formula  symmetry  method  volume [Å³/atom]  measured
hexagonal SnBaGe$_3$O$_9$  #188  r²SCAN  15  volume = 15.04 Å³/atom (diffraction)
tetragonal Na$_5$K$_2$O$_2$Br$_3$  #139  PBEsol  22  -
tetragonal ZnSiSb$_2$  #122  r²SCAN  27  -
Sc2Hf9N12  R-3m  r²SCAN  12  -
Ba2Pd2Al  Fdd2  r²SCAN  27  -
TaS2  P63mc  r²SCAN+D4  20  TaS2 (Fmm2): volume = 35.06 Å³/atom (diffraction)
α-zinc sulfate  -  r²SCAN  11  volume = 11.48 Å³/atom (diffraction)
triclinic MnMg$_2$SbO$_6$  #1  r²SCAN+U  11  -
rhombohedral lithium aluminate  #166  r²SCAN  8  LiAlO2 (P41212): volume = 10.52 Å³/atom (diffraction)
tetragonal Pd$_2$ThSi$_2$  #139  r²SCAN  18  -
cubic sodium tungstate  -  PBEsol  14  volume = 13.59 Å³/atom (298 K, diffraction)
portlandite (calcium hydroxide)  -  r²SCAN  11  volume = 10.96 Å³/atom (diffraction)
cubic nickel disilicide  #225  r²SCAN  13  volume = 13.17 Å³/atom (diffraction)
tetragonal GaIr$_2$CsSi  #107  PBE  25  -
tetragonal MgCs$_3$H$_5$  #140  r²SCAN  25  volume = 24.90 Å³/atom (diffraction)
tetragonal In$_2$Ba$_3$O$_5$Cl$_2$  #139  r²SCAN  19  volume = 18.64 Å³/atom (diffraction)
AlB2-type VB2  P6/mmm  r²SCAN  8  volume = 7.93 Å³/atom (295 K, diffraction)
PbYCuS3  Pnma  r²SCAN+rVV10  21  -
2H-copper aluminum oxide  #194  r²SCAN  10  volume = 9.99 Å³/atom (diffraction)
rhombohedral cesium magnesium fluoride  #166  r²SCAN+rVV10  17  -
tetragonal SnBr$_2$F$_2$  #123  rev-vdW-DF2  30  -
monoclinic titanium oxyfluoride  #5  r²SCAN+rVV10  12  -
trigonal Al$_6$MgSiC$_4$O$_4$  #156  r²SCAN  11  -
tetragonal Pb$_2$La  #141  r²SCAN  31  -
tetragonal Al$_{10}$Sr$_2$Cs$_3$Ge$_2$  #139  r²SCAN+rVV10  31  -
orthorhombic lutetium monosilicide  #63  PBE  20  -
rhombohedral NbInMg$_2$O$_6$  #146  r²SCAN+rVV10  11  -
cubic TiCu$_4$S$_4$  #215  r²SCAN+rVV10  17  -
PbFCl-type calcium fluorobromide  #129  r²SCAN+rVV10  20  -
trigonal CuBa$_2$S  #164  PBE  35  -
cubic barium fluoride  #225  r²SCAN  20  volume = 19.86 Å³/atom (diffraction)
tetragonal Mg$_2$Cs$_3$F$_7$  #139  r²SCAN  17  -